Simulation summary

According to hybrid DFT (HSE06), half-Heusler NiSbSc (at 5 GPa) has a theoretical energy band gap of 0.43 eV. As measured, NiSbSc (F-43m) at ambient pressure has a band gap of 0.38 eV (Arrhenius fit of resistivity). At the PET-OMAD-S (machine-learned potential) level, cubic ordered Li<sub>2</sub>Te<sub>0.75</sub>S<sub>0.25</sub> (space group Pm-3m, cubic) shows a bulk modulus K of 28 GPa. According to DFT (r2SCAN), rhombohedral GeMgO<sub>2</sub> (space group R-3m, rhombohedral) has a m<sub>h</sub>* (harmonic average over directions) of 0.538 m0. According to DFT-PBEsol, C40 VSi2 (space group P6422) has an elastic stiffness c33 of 468.1 GPa, an elastic stiffness c44 of 140.1 GPa, a VRH Poisson's ratio of 0.172, a longitudinal sound speed in the polycrystalline material of 9.144 km/s, a v<sub>t</sub> (polycrystal) of 5.753 km/s and an elastic-constant Debye temperature T<sub>D</sub> of 813.4 K. Measurements on VSi2 (P6422) find a C33 of 422.3 GPa (experimental value quoted from Chu et al. 1996), a C44 of 135.7 GPa (experimental value quoted from Chu et al. 1996), a Poisson's ratio of 0.158 (single crystal, Hill average of measured single-crystal elastic constants), a longitudinal speed of sound of 8.757 km/s (ultrasonic), a transverse speed of sound of 5.535 km/s (ultrasonic) and a Debye temperature of 660 K (calorimetric, low-temperature specific heat). According to PBE+D3(BJ), rock-salt BaS (space group Fm-3m) (-1% biaxial strain in the (001) plane) has a V/N of 31.9 Å³ per atom. Experimentally, unstrained BaS (Fm-3m) has a volume of 32.58 Å³/atom (diffraction). At the DFT-PBEsol level, rhombohedral AsCa<sub>2</sub>I (space group R-3m, rhombohedral) shows a theoretical direct gap E<sub>g</sub>,dir of 1.682 eV. At the DFT-PBEsol level, B2 AuLu (space group Pm-3m, cubic) shows a DOS near E<sub>F</sub> (about ±0.2 eV) of 0.475 states/eV per atom, an average Fermi velocity of 7.280 10⁵ m/s, an unscreened plasma energy averaged over polarisation directions of 5.909 eV and an orientationally averaged ρλ figure of merit of 11.33 10⁻¹⁶ Ω m². According to PET-OMAD-S (machine-learned potential), Ag2AlGaTe4 (space group I-4) has a v<sub>t</sub> (polycrystal) of 1.713 km/s and an elastic-constant Debye temperature T<sub>D</sub> of 184.2 K. According to r²SCAN+rVV10, trigonal AlAsB<sub>2</sub>P<sub>2</sub> (space group P3m1, trigonal) has a DOS near E<sub>F</sub> (about ±0.2 eV) of 0.207 states/eV per atom. At the DFT (LDA) level, perovskite AlCTi<sub>3</sub> (-1.5% biaxial strain parallel to (001)) shows a DOS near E<sub>F</sub> (about ±0.2 eV) of 0.599 states/eV per atom. At the GLLB-SC level, cubic TeZn (space group F-43m, cubic) (uniaxial [111] strain of +2%) shows a theoretical direct gap E<sub>g</sub>,dir of 1.943 eV. Measurements on unstrained TeZn (zincblende, F-43m) find a band gap of 2.3 eV. According to optB86b-vdW, AlB2-type B<sub>2</sub>Ta has a ρλ perpendicular to the c-axis of 5.869 10⁻¹⁶ Ω m² and an out-of-plane (c-axis) ρλ product of 5.806 10⁻¹⁶ Ω m². According to DFT-PBEsol, α-Sn (-0.5% biaxial strain parallel to (001)) has a V/N of 34.7 Å³ per atom. When unstrained Sn (Fd-3m) is measured, the volume is 34.19 Å³/atom (diffraction). At the DFT-PBE level, tetragonal AsB<sub>2</sub>N (space group P-4m2, tetragonal) shows a V/N of 9.7 Å³ per atom. According to DFT-PBEsol, c-Si has a shear modulus (VRH average) of 61.61 GPa, a Young's modulus (Voigt–Reuss–Hill average) of 151.6 GPa, an elastic stiffness c11 of 156.4 GPa, an elastic stiffness c12 of 62.36 GPa and an elastic stiffness c44 of 73.83 GPa. In the lab, it shows a shear modulus of 66.7 GPa (298 K, Voigt-Reuss-Hill average), a Young's modulus of 169 GPa (diamond, 298 K, in the (111) plane), a C11 of 166 GPa (single crystal, 300 K), a C12 of 64 GPa (single crystal, 300 K) and a C44 of 79.59 GPa (diamond cubic, single crystal). At the DFT-PBEsol level, hexagonal B<sub>8</sub>ScY<sub>3</sub> (space group P6/mmm, hexagonal) shows a formation enthalpy of -0.67 eV/atom. At the PET-OMat-S (machine-learned potential) level, InAl2PAs2 (space group P3m1) (-1.5% uniaxial strain along [1-100]) shows an average κ<sub>L</sub> at 300 K of 15.79 W/mK, a lattice contribution to the thermal conductivity normal to the c axis at 300 K of 18.91 W/mK, a lattice thermal conductivity in the c direction at 300 K of 9.533 W/mK and an average κ<sub>L</sub> at 300 K (isotopically pure) of 15.80 W/mK. At the DFT-PBE level, cubic BN (space group F-43m, cubic) (at 16 GPa) shows a theoretical energy band gap of 4.52 eV. Experiment gives BN (cubic (zincblende), F-43m) at ambient pressure a band gap of 6.0 eV (indirect). According to DFT (LDA), otavite (CdCO3) (space group R-3c) has a theoretical direct gap E<sub>g</sub>,dir of 3.851 eV. At the DFT (LDA) level, GaAl2PSb2 (space group Cm) (on the lattice of GaAl2AsSb2) shows an effective mass of electrons of 0.21 m0. At the DFT (LDA) level, rhombohedral N<sub>3</sub>Na (space group R-3m, rhombohedral) (+0.8% biaxial strain parallel to (0001)) shows a V/N of 13.6 Å³ per atom. At the DFT-PBEsol level, antifluorite Na<sub>2</sub>Te (at 1.5 GPa) shows a lowest Γ-point phonon frequency excluding acoustic modes (imaginary reported as negative) of 155.4 1/cm, an average κ<sub>L</sub> at 300 K of 5.425 W/mK and an average κ<sub>L</sub> at 300 K (isotopically pure) of 5.513 W/mK. At the DFT-PBEsol level, trigonal As<sub>2</sub>CaMg<sub>2</sub> (space group P-3m1, trigonal) (-0.75% biaxial strain parallel to (0001)) shows a length of lattice vector a of 4.305 Å, a c-axis length of 7.074 Å, a ρ<sub>calc</sub> of 3.489 g/cm³, an average nearest-neighbor distance of 2.708 Å, a smallest first-neighbour distance of arsenic of 2.625 Å and a distance from arsenic to the furthest atom in its first coordination sphere of 3.038 Å. In experiments on unstrained As2CaMg2 (Al2CaSi2 type, P-3m1), the density is 3.4 g/cm³ (X-ray density). In experiments on unstrained As2CaMg2 (CaAl2Si2 type, trigonal, P-3m1), a = 4.34, c = 7.13 Å (literature diffraction). At the DFT-PBEsol level, Zr2RuC (space group P63/mmc) shows a DOS near E<sub>F</sub> (about ±0.2 eV) of 0.674 states/eV per atom, a shear modulus (VRH average) of 83.08 GPa, a Young's modulus (Voigt–Reuss–Hill average) of 217.4 GPa, an elastic stiffness c11 of 308.6 GPa, an elastic stiffness c12 of 103.7 GPa and an elastic stiffness c13 of 131.9 GPa. According to PET-OMAD-S (machine-learned potential), α-Ti (remark: without LO-TO splitting) has a highest phonon wavenumber at q = 0 (without LO–TO splitting) of 228 1/cm. According to DFT-PBEsol, trigonal ordered Mg<sub>0.5</sub>Cd<sub>0.5</sub>Se (space group P3m1, trigonal) has an elastic stiffness c33 of 75.83 GPa, an elastic stiffness c44 of 12.63 GPa, a VRH Poisson's ratio of 0.368, a longitudinal sound speed in the polycrystalline material of 3.917 km/s, a v<sub>t</sub> (polycrystal) of 1.791 km/s and an elastic-constant Debye temperature T<sub>D</sub> of 199.8 K. At the RPBE level, β-cristobalite O<sub>2</sub>Si (space group I-42d, tetragonal) shows a formation enthalpy of -2.60 eV/atom. Measurements on O2Si (alpha, P3121) find a formation enthalpy of -3.1471 eV/atom (298 K). At the DFT-PBEsol level, tetragonal AlCuNi (space group I4mm, tetragonal) shows an elastic stiffness c44 of 117.8 GPa, an unscreened plasma energy averaged over polarisation directions of 6.873 eV, an in-plane Drude plasma frequency of 6.859 eV, an intraband plasma frequency ω<sub>p</sub> (E ∥ c) of 6.902 eV, an orientationally averaged ρλ figure of merit of 7.361 10⁻¹⁶ Ω m² and a ρλ perpendicular to the c-axis of 7.176 10⁻¹⁶ Ω m². At the DFT-PBEsol level, orthorhombic MoN<sub>2</sub>V (space group Imm2, orthorhombic) (remark: without LO-TO splitting) shows a highest phonon wavenumber at q = 0 (without LO–TO splitting) of 642 1/cm. According to DFT-PBEsol, tetragonal AsB<sub>4</sub>PSb<sub>2</sub> (space group I-42m, tetragonal) has an effective mass of electrons of 0.30 m0. According to DFT (LDA), D022 TiAl3 (space group I4/mmm) (-0.75% biaxial strain in the (001) plane) (remark: without LO-TO splitting) has a highest phonon wavenumber at q = 0 (without LO–TO splitting) of 365 1/cm. At the DFT-PBE level, Ag (space group Fm-3m) shows an average Fermi velocity of 13.90 10⁵ m/s, an unscreened plasma energy averaged over polarisation directions of 8.990 eV and an orientationally averaged ρλ figure of merit of 8.669 10⁻¹⁶ Ω m². Experiment gives it a plasma energy of 9 eV (approximate, Drude plasma energy).